compound, space group, case, functional, remark, calculated E_g^dir [eV], experiment
2H-LiNbS2, P63/mmc, "(11-20) surface, 6.7 Å film", HSE06@PBE, -, 0.643, -
Pb4SnSe5, R-3m, "(11-20) surface, 8.7 Å film", PBE, -, 0.976, -
Zn5S2Te3, R3m, -, PBE0, -, 1.956, -
gallium mononitride, -, -, PBE+D4, -, 1.912, band gap 3.3 eV (298 K)
SrCd2P2, P-3m1, "(0001) surface, 14.6 Å film", HSE06@PBE, -, 1.382, "SrCd2P2 (P-3m1): band gap 1.29 eV (a direct gap, at 298 K, by photoluminescence, on a powder)"
fergusonite lanthanum orthoniobate, -, "(010) slab, thickness t = 5.7 Å", HSE06@PBE, doubtful, 6.773, "LaNbO4 (C2/c): optical gap 4.35 eV (from a fit that allows for excitons, at an unstated temperature, by diffuse reflectance, on a powder)"
silicon dicarbide, "P-3m1, #164", -, HSE06@PBE, -, 3.091, -
SiGe, "Pmma, #51", "(001) slab, d_slab = 16.8 Å, hydrogen termination", vdW-DF2, -, 1.055, -
antifluorite Li2Te, Fm-3m, "(111) surface, 11.2 Å film", HSE06@PBE, -, 3.777, -
zinc-blende GaAs, F-43m, "(110) surface, 8.2 Å film", GLLB-SC, -, 1.992, "bulk GaAs (sphalerite, F-43m): band gap 1.43 eV (at Γ)"
cubic cadmium difluoride, -, "(111) slab, thickness t = 9.5 Å", HSE06@PBE, -, 5.399, bulk CdF2 (Fm-3m): smallest direct gap 8.4 eV
trirutile-type magnesium ditantalate, -, "(001) slab, thickness t = 13.8 Å", PBEsol, -, 2.626, bulk MgTa2O6 (P42/mnm): band gap 4.28 eV (absorption edge in optical transmission)